DFT results

DFT-r2SCAN predicts that NiFe (P-6m2) has an electronic density of states near the Fermi level (within about 0.2 eV) of 0.681 states/eV per atom, an average band velocity magnitude at EF of 3.938 10⁵ m/s, a near-EF spin polarization of -61.84 % and a largest on-site spin moment of 2.718 μB. When Fe0.5Ni0.5 (alloy, Fm-3m) is measured, the ordered moment is 2.6 μB (for Fe, neutron diffraction and magnetometry).
DFT-PBEsol gives a Pb dopant on an Ag site (Pb_Ag) in delafossite silver indium oxide (1 in 7) a unit-cell parameter a of 3.277 Å, a c of 19.20 Å, a mean dopant-site bond length (CN = 2) of 2.326 Å and a relative change in volume per atom of 2.102 %.
DFT-PBE predicts that Se substituting for S (site 1 of 4) in WMo3S8 (P-6m2) (1 in 24) (remark: doubtful: it includes the strain energy of another functional's geometry) has a substitutional energy of 0.41 eV.
DFT-PBE predicts that the (11-20) surface plane of LaAlH6 (R-3m) (16.1 Å film) (remark: doubtful: it includes the strain energy of another functional's geometry) has an E_surf of 0.42 J m-2.
HSE06@PBE gives a 2D form of ordered Hf0.75Zr0.25SSe (P3m1) (1 layer) a calculated minimum direct energy gap of 1.539 eV.
TPSS gives a neutral S-site vacancy (V_S) in ordered PtS0.5Se1.5 (P3m1) (24-atom cell, from the pure elements) (remark: doubtful: it includes the strain energy of another functional's geometry) a formation energy of 1.53 eV.
RPBE predicts that the (1 0 0) surface plane of tin monophosphide (SnP) (I4mm) (7.6 Å film) has an E_surf of 0.41 J m-2.
rev-vdW-DF2 gives a Cl dopant on a Se site (Cl_Se) (site 4 of 6) in HfTaSe3Te (Pm) (1 in 12) an electronic density of states near the Fermi level (within about 0.4 eV) of 0.450 states/eV per atom.
DFT-PBEsol gives the (0 0 1) surface plane of Ru2Rh (C2/c) (8.5 Å film) a work function of 5.21 eV.
PET-OMAD-S (machine-learned potential) gives a neutral Al-site vacancy (V_Al) (site 2 of 5) in ordered W0.5Mo0.5Al5 (P312) (36-atom cell, from the pure elements) a formation energy of 1.56 eV.
WC predicts that Rb2Pd3Te4 (Fddd) has a calculated energy gap of 0.49 eV.
revTPSS gives the (11-20) surface plane of ordered GaP0.2As0.8 (R3m) (7.9 Å film) an E_vac − E_VBM of 5.04 eV.
PET-OMat-S (machine-learned potential) predicts that neutral interstitial Cu (Cu_i) in Mg3Cu2As2Te (P4/mmm) (32-atom cell, from the pure elements) has a formation energy of 0.56 eV.
DFT-PBEsol gives a Zn dopant on an In site (Zn_In) (site 2 of 3) in ordered In0.5Al0.5N (P3m1) (11.1% Zn) a unit-cell parameter a of 3.288 Å, a c of 16.20 Å, a mean dopant-site bond length (CN = 4) of 2.006 Å and a relative change in volume per atom of -2.122 %.
DFT-HSE06 gives ordered Al0.25In0.75P (P-43m) a calculated largest Eg near the Fermi energy of 2.029 eV and a calculated occupied-unoccupied gap of 2.029 eV. Experimentally, Al0.25In0.75P (alloy, P63mc) has a band gap of 2.05 eV (nanostructure, 300 K, cathodoluminescence).
DFT-PBEsol predicts that a neutral Ni-site vacancy (V_Ni) in MnNiF4 (Cmmm) (24-atom cell) has an avg. 1NN radial relaxation around the defect (+ outward, − inward) of 0.215 Å and a maximum host-atom displacement of 0.239 Å.